Simulation summary

Q: What does DD-r2SCANH with spin-orbit coupling give for KAu3S2 (P-3m1, No. 164)?
A: The calculated band gap is 2.6 eV.

Q: What does DFT (r2SCAN) give for La2HgO2Cl4 (P-4m2, No. 115)?
A: The calculated band gap is 2.0 eV.

Q: What does hybrid DFT (HSE06) give for ReTeSe (F-43m, No. 216)?
A: The calculated band gap is 0.6 eV.

Task: estimate the hybrid DFT (HSE06) result for CaY2ZrO6 (Ibca, No. 73).
Answer: calculated band gap 5.3 eV

Q: What does r2SCAN+U give for La3FeO5 (Cm)?
A: The calculated band gap is 0.9 eV.

Task: estimate the DFT (r2SCAN) result for LiNdS2 (P4/nmm) (remark: 4f levels left out).
Answer: calculated band gap 0.3 eV

Q: What does hybrid DFT (HSE06) give for NiAsP (Cc, No. 9)?
A: The calculated band gap is 1.2 eV.

Q: What does hybrid DFT (HSE06) give for NaAuF4 (I4/mcm, No. 140)?
A: The calculated band gap is 4.2 eV.

Task: estimate the DFT (r2SCAN) result for Hf3Pt3Al2 (P63/mcm, No. 193).
Answer: calculated band gap 0.0 eV

Task: estimate the DFT (r2SCAN) result for Na2CuFe2O6 (P1).
Answer: calculated band gap 0.2 eV

Task: estimate the r2SCAN+rVV10 result for MnV(BO3)2 (P-1, No. 2).
Answer: calculated band gap 0.4 eV

Task: estimate the DFT (r2SCAN) result for Nb3Mn3C (I41md, No. 109).
Answer: calculated band gap 0.0 eV

Task: estimate the HSEsol result for Cs7TlI8 (Fm-3m, No. 225) (no spin).
Answer: calculated band gap 4.6 eV

Task: estimate the DFT (r2SCAN) result for Co2WAl (Fm-3m, No. 225).
Answer: calculated band gap 0.0 eV

Task: estimate the hybrid DFT (HSE06) result for NaPaF6 (P42/m).
Answer: calculated band gap 6.4 eV

In experiments on MgSe (F-43m), the band gap is 4.0 eV (zincblende).
Task: estimate the HSE06+D3 result for zinc blende MgSe (F-43m, No. 216).
Answer: calculated band gap 3.8 eV

Q: What does r2SCAN+rVV10 give for RbSb2O3I (R3m, No. 160)?
A: The calculated band gap is 2.9 eV.

Task: estimate the hybrid DFT (HSE06) result for Li2NiO2 (Immm).
Answer: calculated band gap 3.8 eV

Q: What does GW (G₀W₀@r2SCAN) give for elpasolite Rb2NaYF6 (Fm-3m, No. 225)?
A: The calculated band gap is 11.2 eV.

Task: estimate the hybrid DFT (HSE06) result for Li5GeN3 (C2221, No. 20).
Answer: calculated band gap 4.1 eV

Measurements on Ag3SbS3 (pyrargyrite, R3c) find an optical gap of 1.93 eV (single crystal, 300 K, synthetic crystal, absorption edge).
Q: What does hybrid DFT (HSE06) give for Ag3SbS3 (R3, No. 146)?
A: The calculated band gap is 2.0 eV.

Task: estimate the HSE06+D3 result for SO3I2Cl (P-1, No. 2).
Answer: calculated band gap 1.4 eV

Experiment gives Na3PS4 (P-421c) a band gap of 4.05 eV (powder, UV-vis diffuse reflectance).
Q: What does DD-r2SCANH give for cubic Na3PS4?
A: The calculated band gap is 4.5 eV.

Task: estimate the hybrid DFT (HSE06) result for TbNbO4 (C2/m, No. 12) (remark: 4f levels left out).
Answer: calculated band gap 3.2 eV